Q: What does r2SCAN+rVV10 give for technetium trioxide fluoride (TcO3F) [P21]?
A: The ρ_calc is 3.89 g/cm³, the E_hull (compound itself excluded from the hull) is 39 meV per atom and the atomisation energy per atom is 4.79 eV atom⁻¹.

Q: What does r²SCAN give for Na4Mg3Sb2O10 [P-1]?
A: The total magnetic moment per atom is 0.00 μ_B/atom.

Task: estimate the DFT code (PBE) with saddles result for 4 nm of TiN with Σ5(210) boundaries lined with Sc.
Answer: log₁₀ of the lifetime τ in hours 3.08, Cu solution energy 0.803 eV, migration barrier of copper 0.928 eV and interfacial energy of the grain boundary 1.66 J/m^2

Q: What does r²SCAN give for the CaAuPb (101) surface [Pnma]?
A: The E_vac − EF is 3.27 eV.

Task: estimate the VASP (PBE, k-mesh) result for the neutral OV center in 3C-SiC under (+0.8, −1.2, 0)% strain.
Answer: zero-phonon transition energy 1.030 eV, HR factor S 1.30, τ_rad 75.5 ns and projection of the Stark dipole onto the z axis -1.16 D

Task: estimate the r²SCAN result for the (021) surface of Li2PdO3 [C2/m] (remark: may be polar).
Answer: E_surf 1.48 J/m^2

Task: estimate the r²SCAN result for MgPtSi [Pnma].
Answer: mean atomic volume 16.0 A^3/atom

Task: estimate the r2SCAN+rVV10 result for the (110) surface of LaPtP [I41md].
Answer: E_surf 1.39 J/m^2

Task: estimate the r²SCAN result for NaLi4H5 [I4/m].
Answer: computed E_gap 3.96 eV

Q: What does PBE activation and segregation energies in a Korhonen-type stress, solute and void model give for Y-doped Cu (0.15% Y, grain size d = 90 nm, Σ5(310) GBs)?
A: The log₁₀ of the lifetime τ in hours is 3.27.

Task: estimate the r²SCAN result for GdCoGa5 [P4/mmm].
Answer: ρ_calc 7.84 g/cm³, E_hull (compound itself excluded from the hull) -11 meV per atom, atomisation energy per atom 3.71 eV atom⁻¹ and DOS at the Fermi level 0.27 per eV per atom

Task: estimate the RPBE result for the HoNi4Sb2 (210) surface [P42/mnm].
Answer: ΔE_H (RPBE) -0.47 eV, RPBE adsorption energy of CH3 0.54 eV and ΔE(*H) − ΔE(*CH3) (GGA-RPBE) -1.02 eV

Task: estimate the r2SCAN (on a learned potential's structures, which DFT didn't relax again where its forces were small, with any size correction from that potential's own relaxations) result for Bi2Si3O9 [P63/m].
Answer: migration energy of interstitial copper 0.65 eV

Task: estimate the HSE result for ZnTeO3 [R-3].
Answer: computed minimum direct energy gap 4.29 eV

Q: What does r2SCAN+rVV10 give for SrAl2Se4 [Cccm]?
A: The mean atomic volume is 26.5 A^3/atom.

Q: What does VASP (PBEsol with hybrid band edges) give for GaAs–17% AlAs solid solution with 10^19.75 cm⁻³ Be doping, grown at 900 °C (anion share 0.6)?
A: The log10 of the solubility limit in cm⁻³ is 20.28 and the μ − μ_sat is -0.166 eV.

Q: What does r²SCAN give for Eu2(CN2)F2 [P-3m1]?
A: The ρ_calc is 5.48 g/cm³, the E_hull (compound itself excluded from the hull) is 2 meV per atom and the atomisation energy per atom is 5.62 eV atom⁻¹.

Q: What does r²SCAN give for PbPaF7 [P21/m]?
A: The mean atomic volume is 15.0 A^3/atom.

Task: estimate the r²SCAN result for PbGe(BO3)2 [R-3].
Answer: electronic part of the relative permittivity (εel) 3.77, lowest zone-center optical phonon frequency 88 cm⁻¹ and highest zone-centre phonon wavenumber with the longitudinal-optical (LO) correction 1377 cm⁻¹

Q: What does r²SCAN give for Er3Cu4Ge4 [Immm]?
A: The mean atomic volume is 17.0 A^3/atom.
In experiments on it, the volume is 17.19 Å³/atom (diffraction).

Task: estimate the r²SCAN result for ZrO2: monoclinic ZrO2 with 2 Al and 1 O added, and 2 Zr removed, in charge state −1, structure b21fac.
Answer: energy relative to the starting structure -0.60 eV

Task: estimate the r2SCAN+rVV10 result for the Ca2HgBr6 (0001) surface [R-3] (against: CdTe).
Answer: ionization potential (semilocal DFT) 7.54 eV and semilocal electron affinity χ = E_vac − EC 4.84 eV

Q: What does r²SCAN give for Sc2Au3 [I4/mmm]?
A: The ρ_calc is 12.04 g/cm³, the E_hull (compound itself excluded from the hull) is 7 meV per atom, the atomisation energy per atom is 4.52 eV atom⁻¹ and the DOS at the Fermi level is 0.45 per eV per atom.

Task: estimate the r²SCAN result for the (001) surface of HfZr2Ga5Bi2 [I4/mmm].
Answer: E_vac − EF 4.43 eV

Q: What does RPBE give for the Ni3GeTe2 (0001) surface [P63/mmc]?
A: The ΔE_O (RPBE) is 2.29 eV, the RPBE adsorption energy of OOH is 4.55 eV and the ΔE(*O) − ΔE(*OOH) (GGA-RPBE) is -2.26 eV.

Q: What does r²SCAN give for ThPd3 [Pm-3m]?
A: The formation enthalpy is -0.91 eV atom⁻¹.
As measured, ThPd3 (P63/mmc) has a formation enthalpy of -344 kJ/mol (give or take 0.033, by high-temperature direct synthesis calorimetry).

Task: estimate the DFT code (r2SCAN) result for Na-doped SnS (10^19.85 cm⁻³) grown at 450 °C with an anion share of 0.7.
Answer: log10 of the hole concentration in cm⁻³ 19.93, log₁₀ of the concentration of compensating charges in cm⁻³ 13.88, log10 of the solubility limit in cm⁻³ 20.41 and μ − μ_sat -0.208 eV

Task: estimate the r²SCAN result for ErBiO3 [Pnma].
Answer: formation enthalpy -2.53 eV atom⁻¹

Q: What does our DFT code (PBEsol) give for GaN: GaN with 1 C, 1 O and 1 H added, and 2 Ga and 1 N removed, structure 49df2c?
A: The energy relative to the starting structure is -14.94 eV.

Task: estimate the GGA-PBE result for the BaPtSi3 (103) surface [I4mm].
Answer: E_surf 0.82 J/m^2

Q: What does GGA-PBE give for the Sc5Ga3 (10-10) surface [P63/mcm]?
A: The E_surf is 1.27 J/m^2.

Task: estimate the r²SCAN result for Ce3Co2Ge2 [Immm].
Answer: formation enthalpy -0.52 eV atom⁻¹